{"formula": "Hf(CN2)2 (hafnium carbodiimide)", "sg": "C2/c", "xc": "r²SCAN+rVV10", "frequency of the lowest-lying optic mode at the zone centre [cm⁻¹]": 99, "highest optical phonon frequency for q → 0 including the nonanalytic term [cm⁻¹]": 2300}
{"formula": "Ba3GeO", "sg": "R-3c", "xc": "HSE06 hybrid DFT", "calculated electronic band gap [eV]": 0.42, "experiment": "Ba3GeO (orthorhombic inverse perovskite, Pnma): band gap 0.58 eV (ceramic, 300 K, diffuse reflectance)"}
{"formula": "SrPbCl4", "sg": "Pmn21", "xc": "r2SCAN meta-GGA", "high-frequency dielectric constant ε∞": 3.86}
{"formula": "ZrCl4 (zirconium chloride)", "sg": "Fdd2", "xc": "r²SCAN+rVV10", "calculated density [g/cm3]": 3.02, "energy above the convex hull of competing phases [meV atom⁻¹]": 31, "cohesive energy [eV/atom]": 4.38, "experiment": "ZrCl4 (P2/c): cohesive energy 4.28 eV per atom (heats of formation); ZrCl4 (phase not stated): density 2.8 g/cm³ (monoclinic)"}